orthorhombic GeSi2O6 (I212121, No. 24) / HSE / calculated band-gap energy 6.71 eV
CoWCl5 (C2/m) / r2SCAN+U / calculated band-gap energy 2.22 eV
tetragonal LuRbBr4 (I41/a, No. 88) / GGA-PBE / calculated band-gap energy 4.41 eV
Li2SiF6 (P42/mnm) / HSE / calculated band-gap energy 10.70 eV
rhombohedral CaSrLi2F6 (R32, No. 155) / HSE / calculated band-gap energy 9.53 eV
monoclinic Cu2Na3Te3 (C2/m, No. 12) / HSE / calculated band-gap energy 1.33 eV
TlSnF3 (Pc) / HSE / calculated band-gap energy 3.80 eV
half-Heusler SnIrTa / HSE / calculated band-gap energy 1.61 eV [experimental value: optical gap = 2.4 eV (diffuse reflectance)]